We ran HSE06 on Ga4C3 [R-3m] and found that its calculated band gap is 1.10 eV.

We ran HSE06 on SnNbO4 [Cm] and found that its calculated band gap is 1.90 eV.

Measurements on BiMnVO5 (P-1) find a band gap of 1.8 eV (powder, diffuse reflectance). We ran r2SCAN+U on BiMnVO5 [P-1] and found that its calculated band gap is 2.14 eV.

We ran r²SCAN on Sc4SiN3 [P63/mmc] and found that its calculated band gap is 0.00 eV.

We ran r2SCANh on Ag8HgCd3Zn12Ga8S32 [P1] and found that its calculated band gap is 2.57 eV.

When Ga2GeTe [I-42d] is calculated with DD-r2SCANH with spin-orbit coupling, the calculated band gap is 0.83 eV.

In the lab, V6O13 (phase not stated) shows a band gap of 0.12 eV (100 K, insulating phase, approximate, angle-integrated photoemission gap, soft X-ray photoemission). We ran r²SCAN on hexavanadium tridecaoxide (V6O13) [Fmmm] and found that its calculated band gap is 0.00 eV.

We ran HSE06 on AlGeTe [R-3m] and found that its calculated band gap is 1.45 eV.

We ran r2SCANh on Ag16Sn7WTe8S16 [Fmm2] and found that its calculated band gap is 0.77 eV.

When Rb4In2S5 [P-1] is calculated with G0W0 with spin-orbit coupling, the calculated band gap is 3.99 eV.

When Zn3Al2Se6 [C2] is calculated with HSE06, the calculated band gap is 2.88 eV.

We ran r2SCAN+rVV10 on Ir4Sn5 [P-4c2] and found that its calculated band gap is 0.00 eV.

When HgCd4O5 [I4/m] is calculated with r²SCAN, the calculated band gap is 0.00 eV.

When Na2Sn3O7 [Pnma] is calculated with HSE06, the calculated band gap is 3.67 eV.

When Ca2AgSbO6 [P21/c] is calculated with HSE06, the calculated band gap is 2.53 eV.

When Ba12Sm4Co5Al3O30 [P1] is calculated with HSE06 (remark: 4f levels left out), the calculated band gap is 3.02 eV.

We ran HSE06 on pyrochlore lutetium stannate and found that its calculated band gap is 4.40 eV.

We ran HSE06 on YSbSe3 [R3m] and found that its calculated band gap is 1.14 eV.

When Ba16HfTi7Se32 [Cm] is calculated with HSEsol, the calculated band gap is 2.73 eV.

We ran r²SCAN on Sr15CaSc32O64 [Fmm2] and found that its calculated band gap is 3.32 eV.

In the lab, Bi2Ga4O9 (Pbam) shows a band gap of 2.75 eV (powder). When Bi2Ga4O9 [P21212] is calculated with HSE06, the calculated band gap is 4.18 eV.

When SrLaMnTaO6 [Pc] is calculated with HSE06, the calculated band gap is 3.99 eV.

We ran HSE06+D3 on InTe7S16 [R-3m] and found that its calculated band gap is 0.00 eV.

When Mg16HfTi7O32 [C2] is calculated with r2SCANh, the calculated band gap is 4.96 eV.

When Ag2HgSnTeS3 [Cm] is calculated with HSE06, the calculated band gap is 0.66 eV.

When LiScO2 [I41/amd] is calculated with HSE06, the calculated band gap is 5.75 eV.

Experiment gives Sr2ZnMoO6 (I4/m) a band gap of 2.7 eV (powder, diffuse reflectance). When tetragonal Sr2ZnMoO6 is calculated with r2SCAN+rVV10, the calculated band gap is 2.47 eV.

We ran r2SCANh on Ag8Cd16Al7SbS32 [I-42m] and found that its calculated band gap is 1.61 eV.

We ran G0W0 with spin-orbit coupling on AgIn3P2Te2 [P-4m2] and found that its calculated band gap is 0.60 eV.

When LuZrN2 [R-3m] is calculated with r²SCAN, the calculated band gap is 0.00 eV.

When CdIn2GeN4 [I-42m] is calculated with r2SCANh, the calculated band gap is 1.08 eV.

We ran HSE06 on double perovskite Sr2MnMoO6 [P21/c] and found that its calculated band gap is 1.88 eV.